First-principles data

NiAs-type PtSn [P63/mmc], +2.25% biaxial strain in the (11-20) plane by BEEF-vdW => volume 21.7 Å³/atom; vs experiment: unstrained PtSn (P63/mmc): volume 19.78 Å³/atom (diffraction)
AlMg2 [Pnma] by EAM (force field) (remark: doubtful: it relaxed to a cell whose proportions differ from the given one's by over 8%) => volume 21.4 Å³/atom
rock-salt CdTe [Fm-3m], +1.5% biaxial strain in the (111) plane by LAK => volume 30.8 Å³/atom; vs experiment: unstrained CdTe (F-43m): volume 34.01 Å³/atom (diffraction)
In3Ni2Mn [P4/mmm] by DFT-PBEsol => volume 15.5 Å³/atom
Zn4SSePo2 [I-42m], +1% uniaxial strain along [110] by DFT-r2SCAN => volume 26.1 Å³/atom
CoCaF5 [C2/m], -3% biaxial strain in the (001) plane by DFT-PBEsol => volume 13.7 Å³/atom
Ni5GaP [P4/mmm], +1% biaxial strain in the (100) plane by PET-OMAD-S (machine-learned potential) => volume 11.3 Å³/atom
ordered Ta0.5Nb0.5As [Imm2] by DFT-HSE06 => volume 17.1 Å³/atom
Mg2TiHg [P4/mmm] by WC => volume 18.9 Å³/atom
AlCuNi2 [P2/m] by DFT (LDA) => volume 10.9 Å³/atom
Sn6CuAu3Ni2 [P-31m] by MACE-MPA-0 (machine-learned potential) => volume 20.7 Å³/atom
ordered Hf0.5Ti2.5Sn2 [P4/m], +1.5% biaxial strain in the (001) plane by DFT-PBEsol => volume 19.6 Å³/atom
NbPbSrNaO6 [F-43m] by DFT-PBEsol => volume 13.7 Å³/atom
ZrSi3S8 [C2/m] by rVV10 => volume 20.0 Å³/atom
CO2 [Pbcn], at 3 GPa by HSE06+D3 => volume 12.4 Å³/atom; vs experiment: CO2 (Pa-3) at ambient pressure: volume 14.82 Å³/atom (150 K, diffraction)
SnRh4Sc2Ge [P4/nmm] by DFT-r2SCAN => volume 15.6 Å³/atom
FeBe4Si [F-43m] by BEEF-vdW => volume 8.4 Å³/atom
Ni5Mo [P-62m] by DFT-PBEsol => volume 11.1 Å³/atom
Pd5Pt3 [I-4m2] by DFT-PBEsol => volume 14.7 Å³/atom
Nb3W2 [C2/m] by DFT-PBEsol => volume 16.6 Å³/atom
Hf2B3C [Imm2] by DFT-r2SCAN => volume 9.6 Å³/atom
Pb5HgSeTe5 [P3m1] by GFN1-xTB (tight binding) => volume 28.9 Å³/atom
Ni6PtPd3 [Cm], Cm order with 41% unlike pairs by PET-OMat-S (machine-learned potential) => volume 12.8 Å³/atom
MgHg4Zn2S7 [Imm2] by DFT-r2SCAN => volume 23.6 Å³/atom
Hf2PtGe [P21/m], +1.5% biaxial strain in the (001) plane by DFT-r2SCAN => volume 19.1 Å³/atom
SiO2 [P6322] by optB86b-vdW => volume 15.6 Å³/atom; vs experiment: SiO2 (P3221): volume 12.56 Å³/atom (diffraction)
GeSnSTe [P4/mmm] by MACE-MPA-0 (machine-learned potential) => volume 26.5 Å³/atom
SnAu5Mg [P4/mmm] by DFT-PBEsol => volume 18.9 Å³/atom
TaTe2 [Pa-3] by rev-vdW-DF2 => volume 26.7 Å³/atom; vs experiment: TaTe2 (C2/m): volume 26.32 Å³/atom (diffraction)
Pb2HgTe2Cl2 [C2/m] by SevenNet-l3i5 (machine-learned potential) (remark: doubtful: it relaxed to a cell whose proportions differ from the given one's by over 8%) => volume 37.7 Å³/atom
AgPd2Sr2 [P4/mbm] by DFT-PBEsol => volume 23.7 Å³/atom
RuO4 [C2/c], -1% biaxial strain in the (001) plane by rev-vdW-DF2 => volume 15.1 Å³/atom